Computed values

When ScCo3B2 [P6/mmm, hexagonal] is calculated with PET-OMat-S (machine-learned potential) (remark: without LO-TO splitting), the highest-frequency Γ mode without LO–TO splitting is 670 1/cm.
When C7H10O5 [P1, triclinic] (at 2 GPa) is calculated with r²SCAN+D3(BJ) (remark: without LO-TO splitting), the highest-frequency Γ mode without LO–TO splitting is 3213 1/cm.
We ran rVV10 on C4H4N6S2 [C2/c, monoclinic] (remark: without LO-TO splitting) and found that its highest-frequency Γ mode without LO–TO splitting is 3176 1/cm.
When MoCr3Al2C2 [P3m1, trigonal] is calculated with PET-OMat-S (machine-learned potential) (remark: without LO-TO splitting), the highest-frequency Γ mode without LO–TO splitting is 650 1/cm.
We ran DFT-PBEsol on CuBiO2 [P2_1/m, monoclinic] (-2.25% biaxial strain in the (001) plane) (remark: without LO-TO splitting) and found that its highest-frequency Γ mode without LO–TO splitting is 652 1/cm.
When BaSrPb [P4/nmm, tetragonal] is calculated with DFT-HSE06 (remark: without LO-TO splitting), the highest-frequency Γ mode without LO–TO splitting is 131 1/cm.
We ran DFT-PBEsol on InGa5N3As3 [Pmm2] (remark: without LO-TO splitting) and found that its highest-frequency Γ mode without LO–TO splitting is 595 1/cm.
When FeCo15Ni4 [P4/mmm, tetragonal] is calculated with MEAM (force field) (remark: without LO-TO splitting), the highest-frequency Γ mode without LO–TO splitting is 288 1/cm.
We ran PET-OMAD-S (machine-learned potential) on PbZnTe2 [I-42d, tetragonal] (remark: without LO-TO splitting) and found that its highest-frequency Γ mode without LO–TO splitting is 180 1/cm.
We ran MACE-MPA-0 (machine-learned potential) on KCd4Bi3 [P4/mmm, tetragonal] (remark: without LO-TO splitting) and found that its highest-frequency Γ mode without LO–TO splitting is 108 1/cm.
We ran DFT-PBEsol on RbUF6 [R-3, rhombohedral] (remark: without LO-TO splitting) and found that its highest-frequency Γ mode without LO–TO splitting is 594 1/cm.
When Rh3Co4Pt [Pmm2, orthorhombic] is calculated with SevenNet-0 (machine-learned potential) (remark: without LO-TO splitting), the highest-frequency Γ mode without LO–TO splitting is 244 1/cm.
When In2Bi [Fm-3m, cubic] is calculated with vdW-DF-cx (remark: doubtful: differences from other cells or methods may come from unequal k-meshes, smearings or other settings; without LO-TO splitting), the highest-frequency Γ mode without LO–TO splitting is 89 1/cm.
We ran DFT-PBEsol on IrCuS4 [Cmmm, orthorhombic] (remark: without LO-TO splitting) and found that its highest-frequency Γ mode without LO–TO splitting is 421 1/cm.
We ran DFT-PBEsol on La2MnAlO6 [R-3, rhombohedral] (remark: without LO-TO splitting) and found that its highest-frequency Γ mode without LO–TO splitting is 710 1/cm.
We ran MACE-MPA-0 (machine-learned potential) on SrEuPd2As2 [Imm2, orthorhombic] (remark: without LO-TO splitting) and found that its highest-frequency Γ mode without LO–TO splitting is 191 1/cm.
We ran EAM (force field) on Co2Pt2Ni [Imm2, orthorhombic] (remark: without LO-TO splitting) and found that its highest-frequency Γ mode without LO–TO splitting is 270 1/cm.
We ran SevenNet-0 (machine-learned potential) on Ti2NiSi2 [P4/mbm] (remark: without LO-TO splitting) and found that its highest-frequency Γ mode without LO–TO splitting is 451 1/cm.
When Co2NiSn [P4/mmm, tetragonal] is calculated with optB86b-vdW (remark: without LO-TO splitting), the highest-frequency Γ mode without LO–TO splitting is 265 1/cm.
Experiment gives ScN (Fm-3m) a highest zone-centre phonon of 340.7 cm⁻¹ (film, spectroscopic ellipsometry). When rock salt scandium mononitride is calculated with DFT-PBEsol (remark: without LO-TO splitting), the highest-frequency Γ mode without LO–TO splitting is 304 1/cm.
We ran PET-OMat-S (machine-learned potential) on TiTa4Mn5 [P4/mmm] (remark: without LO-TO splitting) and found that its highest-frequency Γ mode without LO–TO splitting is 317 1/cm.
We ran PET-OMat-S (machine-learned potential) on Ag8Al [C2/m, monoclinic] (remark: without LO-TO splitting) and found that its highest-frequency Γ mode without LO–TO splitting is 173 1/cm.
When Ru11Si5 [Pm-3m, cubic] is calculated with MACE-MPA-0 (machine-learned potential) (remark: without LO-TO splitting), the highest-frequency Γ mode without LO–TO splitting is 329 1/cm.
When U2OsC2 [I4/mmm, tetragonal] (+3.6% biaxial strain in the (001) plane, other dimensions held) is calculated with PET-OMat-S (machine-learned potential) (remark: without LO-TO splitting), the highest-frequency Γ mode without LO–TO splitting is 586 1/cm.